Crystal, Symmetry, System, Method, Remark, V/N [Å^3/atom], lab value
orthorhombic perovskite strontium zirconium trioxide, Pnma, -, rVV10, -, 14.2, volume = 13.79 Å³/atom (diffraction)
C15 CaAl2, Fd-3m, -, "MACE-MPA-0 (a learned potential that was trained on PBE), at its own relaxed structure and not DFT's", -, 21.2, volume = 21.49 Å³/atom (diffraction)
spinel tritin tetranitride, -, -, PBE+D3, -, 13.3, -
Cs2AgVS4, Fddd, -, B3LYP, -, 34.8, volume = 30.87 Å³/atom (diffraction)
osmium tetraoxide (OsO4), C2/c, -, HSE06+D3, -, 16.0, OsO4 (C2): volume = 16.43 Å³/atom (diffraction)
AuCd-type MoPt, -, -, r2SCAN meta-GGA, -, 15.2, -
Mg7Si4O14(OH)2, C2, -, PBE0, -, 9.3, Mg7Si4O14(OH)2 (Pmma): volume = 9.28 Å³/atom (diffraction)
K3NaSn3Se8, P4/nbm, -, vdW-DF-cx, -, 30.0, -
Heusler Co2MnSi, -, -, r2SCANh, -, 10.8, volume = 11.09 Å³/atom (diffraction)
monticellite (calcium magnesium orthosilicate), -, on the r2SCAN structure, AFQMC, "in a supercell of 28 atoms, carried to the infinite crystal by the RPA", 12.2, volume = 12.24 Å³/atom (diffraction)
lutetium manganite (LuMnO3), P6_3cm, -, r2SCANh, -, 11.8, volume = 11.98 Å³/atom (diffraction)
berthierite (FeSb2S4), Pnma, -, AM05, -, 19.0, volume = 21.65 Å³/atom (diffraction)
rock-salt muriate of potash, Fm-3m, -, DFT-LDA, -, 28.1, "volume = 31.08 Å³/atom (298 K, diffraction)"
rock-salt calcium monosulfide, Fm-3m, -, "PET-OMat (a learned potential that was trained on PBE), at its own relaxed structure and not DFT's", -, 23.3, volume = 23.03 Å³/atom (diffraction)
TbInO3, P63cm, -, vdW-DF3-opt2, -, 14.2, "volume = 14.14 Å³/atom (273 K, diffraction)"
SeCl4, C2/c, -, DFT-LDA, -, 24.1, volume = 27.18 Å³/atom (diffraction)
stannite-type copper zinc tin selenide, -, -, optB86b-vdW, -, 23.4, volume = 22.93 Å³/atom (diffraction)
C15 ScCo2, -, -, PBE+D3, -, 13.1, volume = 13.63 Å³/atom (diffraction)
thallium vanadium sulfide (Tl3VS4), I-43m, -, GGA-PBEsol, -, 25.8, volume = 26.41 Å³/atom (diffraction)
Heusler Ni2NbAl, -, -, vdW-DF2, -, 14.2, -
double perovskite Ca2AlTaO6, -, -, r2SCAN+D3, -, 11.0, -
L12 PdAu3, Pm-3m, -, SCAN, -, 16.5, -
lithium nitrate (LiNO3), R-3c, -, AM05, -, 9.9, -
AuTeI, P21/c, -, vdW-DF-cx, -, 31.6, volume = 32.36 Å³/atom (diffraction)
PtCu3, Pm-3m, -, rev-vdW-DF2, -, 12.7, -
Mn2ZnAs2, P-3m1, -, r2SCAN0, -, 20.4, volume = 19.13 Å³/atom (diffraction)
Ag5SbS4, Cmc2_1, -, SCAN, -, 21.1, volume = 20.80 Å³/atom (diffraction)
CsCl-type ScRu, -, -, "MACE-MPA-0 (a learned potential that was trained on PBE), at its own relaxed structure and not DFT's", -, 16.6, volume = 16.43 Å³/atom (diffraction)
defect chalcopyrite cadmium indium telluride, -, -, vdW-DF2, -, 40.3, volume = 34.10 Å³/atom (diffraction)
α-Ta5Si3, I4/mcm, -, revPBE, -, 16.2, volume = 15.44 Å³/atom (diffraction)
Ba4Ge3S9Cl2, P63, -, BEEF-vdW, -, 29.8, "volume = 27.96 Å³/atom (293 K, diffraction)"
chalcopyrite zinc silicon diarsenide, I-42d, -, PBE0, -, 21.6, -